Computed values

[PBEsol] Rb2NbSeBrCl4 (I4mm): c33 = 17.05 GPa, c44 = 7.42 GPa, ω_max(Γ) of the simulation cell = 339.3 cm⁻¹, alloy formation enthalpy from the I4mm parent compounds Rb2NbSeCl5 and Rb2NbSeBr5 = -3.863 meV per atom, Poisson's ratio from the Hill-averaged bulk and shear moduli = 0.283, v_L (polycrystal) = 2.440 km s⁻¹
[PBEsol+D3(BJ)+SOC] GeSiC2 (P-6m2), -1% uniaxial strain along [11-20]: calculated minimum direct band gap = 1.678 eV
[r2SCAN] Zn2MgSb2 (#164): volume per atom = 23.4 Å^3/atom
[PBEsol+D3(BJ)] MgSe (#160): volume per atom = 26.0 Å^3/atom
[LDA] Bi2Te2Se (#8) (remark: doubtful: it includes the strain energy of another functional's geometry): E_f = -0.24 eV atom⁻¹; vs experimental value: Bi2Te2Se (R-3m): formation enthalpy = -112 kJ/mol
[LDA] Cu3K2RbCl6 (#12) (remark: doubtful: it includes the strain energy of another functional's geometry): alloy formation enthalpy from the R-3m parent compounds KCuCl2 and RbCuCl2 = 0.380 meV per atom
[r²SCAN+SOC] Cu2Pt5Pd (#139): volume per atom = 14.3 Å^3/atom
[LAK] ZrInAl2 (P4/mmm) (remark: doubtful): mean carrier speed at the Fermi energy = 6.616 10⁵ m/s
[r²SCAN+rVV10] CdHgSeTe (P-6m2) (remark: without LO-TO splitting): highest-frequency Γ mode without LO–TO splitting = 156 cm⁻¹
[PBEsol] Ir9FeCr2 (#164) (remark: doubtful: two programs disagree under PBEsol): DOS near E_F (about ±0.4 eV) = 0.919 states/eV per atom
[PBEsol] PbAgTeF (#129), at 3 GPa: static k value = 43.9
[PBEsol] Zn2Ag4Si2Se3S5 (#1): calculated band-gap energy = 1.35 eV
[PET-OMAD-S (machine-learned potential)] C49 HfSi2 (Cmcm): volume per atom = 15.9 Å^3/atom; vs experimental value: volume = 16.23 Å³/atom (diffraction)
[PBEsol] Al3Cu2RhZr3 (#189): c33 = 189.3 GPa, c44 = 96.14 GPa, Poisson's ratio from the Hill-averaged bulk and shear moduli = 0.292, v_L (polycrystal) = 5.950 km s⁻¹, transverse elastic wave velocity in the polycrystal = 3.224 km s⁻¹, elastic-constant Debye temperature T_D = 421.0 K
[r2SCAN] CdBe4S5 (#119): E_f = -1.08 eV atom⁻¹
[PBEsol] Cu2TaZr3Hf2 (#107): volume per atom = 18.8 Å^3/atom
[r²SCAN+D3(BJ)+SOC] ThMgRb2Se4 (#10): volume per atom = 30.2 Å^3/atom
[SevenNet-l3i5 (machine-learned potential)] Ta4Ni3 (P6/mmm): E_f = -0.23 eV atom⁻¹
[PET-OMat-S (machine-learned potential)] Rb2KInIBr3 (Pm): ω_max(Γ) of the simulation cell = 114.2 cm⁻¹, alloy formation enthalpy from the P2/m parent compounds Rb2KInBr4 and Rb2KInI4 = 7.173 meV per atom
[rVV10] VTiI6 (#162) (remark: not the ground state): lowest zone-center optical phonon frequency (negative if imaginary) = 42.58 cm⁻¹
[r2SCAN] AlGa4NAs4 (#160): E_f = -0.36 eV atom⁻¹
[PBEsol+DMFT] ZnRu2W (#225): largest paramagnetic-state d-shell local moment at long times = 0.000 μB, instantaneous d-shell moment (maximum over sites) = 1.463 μB, quasiparticle mass renormalization = 1.068
[WC] WLaBaNaO6 (#216) (remark: doubtful: it includes the strain energy of another functional's geometry): E_f = -2.72 eV atom⁻¹
[WC] Mg2SrSb2 (#139): calculated band-gap energy = 0.28 eV
[PET-OMAD-S+D3(BJ) (machine-learned potential)] Al2Mg2Te4Se (#164): lowest zone-center optical phonon frequency (negative if imaginary) = 30.41 cm⁻¹
[r2SCAN] SrHfO3 (Cmcm), +1% biaxial strain in the (001) plane: lowest zone-center optical phonon frequency (negative if imaginary) = -74.29 cm⁻¹, mean electronic dielectric constant ε_∞ = 4.079, direction-averaged n(0) = 2.020
[HSE06] BiZn2Pb2SbF2 (#99) (remark: without LO-TO splitting): highest-frequency Γ mode without LO–TO splitting = 211 cm⁻¹
[HSE06] TlMgCsF4 (#107) (remark: without LO-TO splitting): highest-frequency Γ mode without LO–TO splitting = 468 cm⁻¹
[PET-MAD-S 1.6 (machine-learned potential)] IrTaZr2 (#131): G_Hill = 39.35 GPa, Hill Young's modulus E_H = 108.0 GPa, c11 = 242.2 GPa, c12 = 85.22 GPa, c13 = 86.29 GPa, c33 = 269.8 GPa
[MACE-MPA-0 (machine-learned potential)] GaAl2CuLa (#107) (remark: without LO-TO splitting): highest-frequency Γ mode without LO–TO splitting = 278 cm⁻¹
[r2SCAN] ZnHg2Cd2S5 (#160), ε_biax = -0.75% in the (0001) plane: energy difference ΔE with respect to the unstrained lattice = 0.820 meV per atom, half-trace of the in-plane stress tensor (compression negative) = -0.718 GPa
[r²SCAN+rVV10] Al3RhMg2 (#194): volume per atom = 16.6 Å^3/atom